Simulation summary

pyrochlore Pr<sub>2</sub>Sn<sub>2</sub>O<sub>7</sub> | the study of doping limits (r2SCAN, against HSE06's band edges) | n-type doping limit (E<sub>CBM</sub> − E<sub>F</sub>): -0.044 eV | p-type doping limit above the VBM: 1.02 eV
BaErCuS<sub>3</sub> [No. 63], (011) surface plane | r²SCAN | E<sub>surf</sub>: 0.59 J/m2
PdCu<sub>5</sub>Ga<sub>2</sub> [No. 55] | r²SCAN | calculated energy gap: 0.00 eV
Rb2Ge2O5 [C2/c] | HSE06 | calculated E<sub>g</sub> (direct): 5.03 eV | mass density: 3.88 g/cc | energy relative to competing phases: -13 meV/atom
calcite-type GaBO<sub>3</sub> [No. 167] | r²SCAN | mass density: 4.96 g/cc | energy relative to competing phases: -29 meV/atom | crystal binding energy relative to isolated atoms: 5.82 eV/atom
Ca<sub>3</sub>Sn [No. 221] | r²SCAN | mass density: 3.18 g/cc | crystal binding energy relative to isolated atoms: 2.90 eV/atom | density of states at the Fermi energy: 0.085 per eV per atom
Dy<sub>2</sub>O<sub>2</sub>(CN<sub>2</sub>) [No. 164] | DD-r2SCANH (remark: 4f levels left out) | calculated energy gap: 6.17 eV
LaRh<sub>3</sub>Sb<sub>2</sub> [No. 12] | r²SCAN | mass density: 9.52 g/cc | energy relative to competing phases: -28 meV/atom | crystal binding energy relative to isolated atoms: 5.05 eV/atom | density of states at the Fermi energy: 0.31 per eV per atom
Cu<sub>2</sub>GeTeS<sub>2</sub> [No. 44] | r2SCANh | formation enthalpy: -0.34 eV/atom
Zr<sub>15</sub>OsO<sub>32</sub> [No. 1] | r²SCAN (remark: the magnetic order is undecided) | magnetic moment: 0.04 μ_B/atom
Zr<sub>6</sub>MnBi<sub>2</sub> [No. 189], (21-30) surface plane | r²SCAN | E<sub>surf</sub>: 1.32 J/m2
MgCl2 [Im-3m] | r2SCAN+rVV10 | K<sub>0</sub>: 6 GPa
L12 LaPd<sub>3</sub> | r²SCAN | magnetic moment: 0.00 μ_B/atom
Ga<sub>4</sub>BiAs<sub>3</sub> [No. 215], (110) surface plane | HSE06, as a correction to r2SCAN+rVV10 | ionization energy (HSE06): 4.79 eV | HSE06 electron affinity of the most stable surface: 4.34 eV
fcc Co, (111) surface plane | r²SCAN | r²SCAN adsorption energy of F: -0.827 eV
Lu<sub>7</sub>Nb<sub>8</sub>VC<sub>16</sub> [No. 2], compare: mixture | PBEsol | volume V from the PBE functional revised for solids (PBEsol): 11.90 Å3/atom | E<sub>f</sub> (PBEsol): -0.571 eV/atom
α-MnMoO4 [C2/m] | r2SCAN+rVV10 | formation enthalpy: -2.15 eV/atom [experimental value: formation enthalpy -1192 kJ/mol (298 K)]
CoAs<sub>2</sub>O<sub>6</sub> [No. 162] | r2SCAN+U+rVV10 | average volume per atom: 9.8 Å3/atom
PrPO4 [P21/c] | HSE06 (remark: 4f levels left out) | calculated energy gap: 7.50 eV
ZrFe<sub>3</sub> [No. 194] | r²SCAN | average volume per atom: 14.3 Å3/atom
TlTi<sub>2</sub>(PO<sub>4</sub>)<sub>3</sub> [No. 167] | HSE06 | calculated energy gap: 4.12 eV
Ni<sub>3</sub>Cu<sub>4</sub>Zn [No. 12] | r2SCAN+rVV10 | average volume per atom: 11.0 Å3/atom
Sc<sub>3</sub>TaRu<sub>4</sub> [No. 139], (100) surface plane | the study of adsorption in HSE06+D4 (starting from r2SCAN's structures) | HSE06+D4 adsorption energy of oxygen: -2.29 eV
Nb5Ga4 [P63/mcm] | r²SCAN | average volume per atom: 16.6 Å3/atom [experimental value: volume 16.60 Å³/atom (diffraction)]